First-principles data

DFT-PBEsol predicts that Zn<sub>2</sub>GaPN<sub>4</sub> (space group #82) has an electron band mass of 0.30 m₀.
DFT-PBEsol gives CaAuHg3 (space group I4mm) an electronic density of states near the Fermi level (within about 0.2 eV) of 0.445 states/eV per atom, a stiffness matrix element C11 of 52.11 GPa, a stiffness matrix element C12 of 59.34 GPa, a stiffness matrix element C13 of 49.94 GPa, a stiffness matrix element C33 of 98.89 GPa and a stiffness matrix element C44 of 13.72 GPa.
DFT-PBEsol gives BaNiF6 (space group R-3m) an average volume per atom of 13.3 Å³ per atom.
HSE03 gives orthorhombic CuGeO<sub>3</sub> ((001) in-plane biaxial strain of +0.5%) (remark: not the ground state) a maximum spin magnetic moment on a single atom of 0.773 μB.
optB86b-vdW predicts that TiV<sub>2</sub>C<sub>2</sub> (space group #71) has an enthalpy of formation of -0.69 eV per atom.
LAK predicts that MnCo2Ge (space group Fm-3m) (-0.8% uniaxial strain along [111]) has a magnetization M of 1.27 μB/atom. Experimentally, unstrained MnCo2Ge (Fm-3m) has a saturation moment per atom of 1.267 μB (5 K, SQUID magnetometry).
PET-OMAD-S (machine-learned potential) gives chalcopyrite CuGaTe<sub>2</sub> a stiffness matrix element C44 of 30.80 GPa, an ω<sub>max</sub>(Γ) of the simulation cell of 201.5 1/cm, a Poisson's ratio (Voigt–Reuss–Hill average) of 0.315, a polycrystalline P-wave velocity of 3.724 km s⁻¹, a S-wave velocity of the polycrystalline material of 1.935 km s⁻¹ and an elastic Debye temperature θ<sub>D</sub> of 215.1 K. As measured, CuGaTe2 (I-42d) has a longitudinal speed of sound of 3.98 km/s (roughly, by ultrasonic pulses), a transverse speed of sound of 2.072 km/s and a Debye temperature of 226.2 K (extrapolated to 0 K).
DFT (LDA) predicts that ordered Mg<sub>0.75</sub>Cd<sub>0.25</sub>O (space group #215) has an electron band mass of 0.28 m₀.
rSCAN predicts that Al4As3Sb (space group Amm2) (remark: doubtful) has an electron band mass of 0.21 m₀.
DFT (LDA) predicts that CdAl<sub>4</sub>As<sub>4</sub>S (space group #160) has an electron band mass of 0.12 m₀.
PET-OMat-S (machine-learned potential) predicts that NiAl<sub>3</sub> (space group #47) has an average volume per atom of 14.1 Å³ per atom.
DFT-r2SCAN gives tetragonal PbTiO<sub>3</sub> an a-axis length of 3.868 angstrom, a crystallographic density D<sub>x</sub> of 7.718 g/cm^3, an average nearest-neighbor distance ⟨d<sub>NN</sub>⟩ of 1.994 angstrom and an average bond length from Pb to its 8 closest atoms of 2.649 angstrom. Experiment gives it a = 3.897 Å (tetragonal perovskite, ceramic, X-ray diffraction) and a density of 7.94 g/cm³ (tetragonal, calculated from crystal structure).
MEAM (force field) predicts that Pt<sub>2</sub>Cu<sub>3</sub> (space group #166) (remark: without LO-TO splitting) has a highest optical phonon frequency at Γ of 189 1/cm.
PET-MAD-S 1.6 (machine-learned potential) gives Ti<sub>2</sub>HfNbC<sub>4</sub> (space group #99) a minimum optical phonon frequency ω<sub>min</sub> at the Γ point (imaginary modes negative) of 130.1 1/cm.
r2SCAN-L gives HfW2C2 (space group R-3m) an electronic density of states near the Fermi level (within about 0.2 eV) of 0.438 states/eV per atom.
DFT-HSE06 predicts that BeLi<sub>2</sub>Br<sub>4</sub> (space group #121) has a calculated band-gap energy of 6.32 eV.